Crystal; Space group; Case; experiment; Method; Remark; Result
In2TaNbO8; C2; -; -; r2SCAN meta-GGA; -; E_form -2.57 eV per atom
Fe8Pt(100); I4/mmm; thickness t = 12.8 Å; -; HSE06 hybrid DFT; -; computed bandgap energy 0.00 eV
Mg5Zr4; -; (101) film, about 8 Å thick ({103} on the underlying tetragonal axes), with In for the outermost Mg; -; vdW-DF3-opt1; -; workfunction 4.09 eV
Sc2Se3; C2/c; Pb substituting for Sc (site 1 of 2), 1 in 12; undoped Sc2Se3 (Fddd): band gap 2.13 eV; HSE06 hybrid DFT; -; "computed largest energy gap near the Fermi level 1.468 eV; computed highest occupied to lowest unoccupied eigenvalue gap 0.000 eV"
Li4IrO5(001); I4/m; thickness t = 7.8 Å; -; DFT (PBEsol); -; density of states N(E) averaged over approximately EF ± 0.2 eV 0.658 states/eV per atom
ZrSn2PtSe8; C2; ultrathin sheet, 1L; -; rVV10; -; cleavage energy Ecl 0.40 J/m2
Pt2CuAl; I4/mmm; -; -; SOGGA; -; E_form -0.71 eV per atom
AgAl8(100); I4/mmm; thickness t = 12.8 Å; -; EAM (force field); -; E_surf 1.07 J/m2
Nb3Si2; P4/mbm; Ag dopant on a Si site (AgSi), 1 out of 12; -; HSE03; -; density of states N(E) averaged over approximately EF ± 0.4 eV 0.427 states/eV per atom
Hf2TaS2Se4; P3m1; neutral S vacancy (VS) (next to 3 Ta), periodic cell with 36 atoms; -; HSE06+D3(BJ); -; density of states N(E) averaged over approximately EF ± 0.4 eV 0.116 states/eV per atom
ilmenite-type magnesium metagermanate; -; As dopant on a Ge site (AsGe), 1 out of 8; undoped MgGeO3 (Pbca): optical gap 5.68 eV (polycrystal, 295 K, diffuse reflectance); DD-r2SCANH; -; "computed largest energy gap near the Fermi level 3.586 eV; computed highest occupied to lowest unoccupied eigenvalue gap 2.541 eV; net magnetic moment of the simulation cell (spin only) 1 μB; largest local spin magnetic moment μ_spin 0.259 μB"
Sr2NbO4(100); I4/mmm; thickness t = 8.0 Å; -; HSE06 hybrid DFT; doubtful: it includes the strain energy of another functional's geometry; E_surf 0.89 J/m2
Sc2ZrGaN; P4/mmm; neutral native Zr interstitial (Zr_{i}), 30-atom supercell, referenced to the pure elements; -; HSE06 hybrid DFT; doubtful: it includes the strain energy of another functional's geometry; E_f 4.62 eV
Ru4Rh3Ni; P-6m2; -; -; MACE-MPA-0 (machine-learned potential); without LO-TO splitting; highest optical phonon frequency at Γ 251 1/cm
InAs (indium arsenide); -; -; -; HSE06 hybrid DFT; -; computed highest occupied to lowest unoccupied eigenvalue gap 0.374 eV
TiPtNiZn; I-4m2; -; -; r2SCAN meta-GGA; -; "a 3.849 Å; lattice parameter c 7.298 Å"
L12 Ni3Sn; -; Zn dopant on a Sn site (ZnSn), 1 out of 8; -; PET-MAD-S 1.6 (machine-learned potential); -; substitution energy E_sub 0.16 eV
ScZrPd4Ga2; P-6m2; Pt dopant on a Pd site (PtPd) (next to 3 Ga, 4 Pd, 3 Sc and 1 Zr), 1 out of 16; -; r2SCAN meta-GGA; -; "a 4.282 Å; lattice parameter c 8.573 Å; mean dopant–neighbour distance over the 11 closest atoms 2.777 Å; lattice volume change on a per-atom basis 0.065 %"
Al2PSb; R3m; (11-20) surface, 6.2 Å film; -; DFT (PBEsol); -; E_surf 0.71 J/m2
Sc5Ge3; P63/mcm; -; a = 7.94, c = 5.88 Å (hexagonal); r2SCAN meta-GGA; -; "a 7.936 Å; lattice parameter c 5.902 Å"
Ti3Cu2Al; P4/mmm; Co dopant on a Cu site (CoCu), 1 out of 8; -; r2SCAN meta-GGA; -; substitution energy E_sub -0.74 eV
ScIn3S6; P21/m; -; -; HSE06 hybrid DFT; -; "a 10.61 Å; length of lattice vector b 3.797 Å; lattice parameter c 11.11 Å; density ρ 4.630 g/cm^3; mean NN distance 2.562 Å; ∠(a, c) of the conventional cell 111.3 deg"
Co2PtPd(110); P4/mmm; thickness t = 5.6 Å; -; HSE06 hybrid DFT; -; computed bandgap energy 0.00 eV
V3Mo5N8; P-3m1; neutral Mo vacancy (Vac_{Mo}) (site 3 of 3), periodic cell with 32 atoms; -; GAM; -; density of states N(E) averaged over approximately EF ± 0.4 eV 0.499 states/eV per atom